Simulation summary

| crystal | symmetry | system | functional | remark | result | experimental value |
|---|---|---|---|---|---|---|
| MnFePtCo | P4mm | - | GGA-PBEsol | doubtful | total magnetic moment per atom 0.00 μB/atom | - |
| NbW | I41/amd | -3% biaxial strain in the (110) plane | LDA | doubtful: it includes the strain energy of another functional's geometry | strain-induced change in total energy -3.872 meV per atom | - |
| Ba2SnTiO6 | Fm-3m | +2% biaxial strain in the (001) plane | PET-OMat-S+D3(BJ) (machine-learned potential) | without LO-TO splitting | ω$_{max}$(Γ) 711 cm^-1 | - |
| magnesium phosphide | P$\bar{3}$m1 | +1% biaxial strain in the (0001) plane | GGA-PBEsol | - | strain-induced change in total energy 1.770 meV per atom; mean in-plane stress σ$_∥$ (positive = tensile) 1.458 GPa | - |
| ThCu$_2$ | P6/mmm | - | r²SCAN | - | theoretical density 10.36 g/cc; mean NN distance 2.699 angstrom; a 4.359 angstrom; cell parameter along the c axis 3.499 angstrom; average of the 3 shortest interatomic distances from the Cu site 2.517 angstrom | a = 4.35, c = 3.47 Å (AlB2 type (C32), X-ray powder diffraction) |
| CaMnInF$_7$ | C2/c | - | PBE+U | - | total magnetic moment per atom 0.50 μB/atom | - |
| beta-Ti$_3$Au | Pm$\bar{3}$n | - | EAM (force field) | - | volume per atom 18.4 Å³ per atom | volume 16.54 Å³/atom (diffraction) |
| Ga$_6$P$_5$As | P3m1 | - | GGA-PBEsol | - | a 3.872 angstrom; cell parameter along the c axis 18.95 angstrom; theoretical density 4.373 g/cc; mean NN distance 2.359 angstrom | - |
| CuCl2 | Pnnm | - | rev-vdW-DF2 | - | a 3.823 angstrom; b-axis lattice constant 10.80 angstrom; cell parameter along the c axis 3.283 angstrom; theoretical density 3.294 g/cc; mean NN distance 2.267 angstrom; minimum first-shell coordination distance d$_{min}$ of Cu 2.267 angstrom | CuCl2 (C2/m): density 3.386 g/cm³ (anhydrous) |
| 2H-SiC | P63mc | - | PET-OMat-S (machine-learned potential) | - | volume per atom 10.5 Å³ per atom | volume 10.34 Å³/atom (diffraction) |
| VTiO4 | Cmmm | - | GGA-PBE | - | total magnetic moment per atom 0.17 μB/atom | - |
| ordered WSe$_{1.25}$Te$_{0.75}$ | P3m1 | -1.5% uniaxial strain along [1-100] | r2SCAN+rVV10 | doubtful | electron band mass 0.44 m_0 | - |
| SnGe$_2$Si$_3$N$_8$ | Pm | at 15 GPa | r²SCAN | without LO-TO splitting | ω$_{max}$(Γ) 1074 cm^-1 | - |
| LiBeP | P4/nmm | on the lattice of LiBeAs | GGA-PBE | - | c$_{33}$ 69.98 GPa; c$_{44}$ 29.82 GPa; Poisson's ratio from the Hill-averaged bulk and shear moduli 0.207; longitudinal sound velocity v$_l$ (polycrystalline) 6.596 km s⁻¹; isotropic aggregate V$_S$ 4.009 km s⁻¹; Θ$_D$ (elastic) 540.7 K | - |
| ordered Ga$_2$S$_{1.5}$Se$_{1.5}$ | P2/m | - | PBE+D3(BJ) | - | volume per atom 20.5 Å³ per atom | - |
| HfTiV2O8 | Cmm2 | +2% biaxial strain in the (010) plane | r²SCAN | - | volume per atom 11.0 Å³ per atom | - |
| Co$_5$Cu | P$\bar{3}$m1 | -0.8% biaxial strain in the (0001) plane | WC | - | total magnetic moment per atom 1.34 μB/atom | - |
| ordered HgS$_{0.5}$Se$_{0.5}$ | P$\bar{4}$m2 | +0.5% biaxial strain in the (001) plane | GGA-PBEsol | doubtful: it includes the strain energy of another functional's geometry | strain-induced change in total energy 1.631 meV per atom | - |
| Ta3Nb2C5 | C2/m | +2.4% biaxial strain in the (010) plane, other dimensions held | AM05 | - | average DOS within approximately ±0.2 eV of the Fermi level 0.349 states/eV per atom | - |
| GeSi$_2$N$_4$ | Imma | +2.4% uniaxial strain along [100] | CHGNet 0.3.0 (machine-learned potential) | - | volume per atom 9.2 Å³ per atom | - |
| LuV$_4$Al$_8$ | I4/mmm | - | GGA-PBE | - | largest atomic spin magnetic moment 0.000 μ_B | - |
| AuInCr4Te8 | F-43m | - | GGA-PBEsol | - | calculated band gap 0.00 eV | - |
| wurtzite CdSe | P63mc | - | PBE+D4 | - | calculated min. direct gap 0.592 eV | band gap 1.75 eV (hexagonal, 293 K) |
| AgGaSeTe | Cm | on the lattice of InGaSeTe | rev-vdW-DF2 | - | average DOS within approximately ±0.2 eV of the Fermi level 0.601 states/eV per atom; Fermi velocity averaged over the Fermi surface 4.277 10⁵ m/s | - |
| Y$_3$Sc$_2$InN$_6$ | P3m1 | - | r²SCAN | - | electron band mass 0.36 m_0 | - |
| Sr$_2$VAs$_2$O$_9$ | Cc | - | PBE+U | - | total magnetic moment per atom 0.07 μB/atom | - |
| W$_2$MoS$_6$ | - | sheet | HSE03 | - | calculated band gap 2.28 eV | - |
| half-Heusler hafnium nickel tin | - | - | GGA-PBE | - | volume per atom 19.2 Å³ per atom | volume 18.77 Å³/atom (diffraction) |
| KLaAsCl | R3m | - | PET-OMAD-S (machine-learned potential) | - | min. optical phonon freq. at Γ (imag. as negative) 80.62 cm^-1 | - |
| Mg2Si | Fm-3m | - | LDA | - | bulk modulus K 60 GPa | bulk modulus 55 GPa |
| AuBr | P42/ncm | +1.6% biaxial strain in the (001) plane, other dimensions held | SevenNet-0+D3(BJ) (machine-learned potential) | - | strain-induced change in total energy 2.143 meV per atom; mean in-plane stress σ$_∥$ (positive = tensile) 0.721 GPa | - |
| CaGa$_2$SnO$_6$ | R$\bar{3}$ | at 3 GPa | MACE-MPA-0+D3(BJ) (machine-learned potential) | - | volume per atom 12.8 Å³ per atom | - |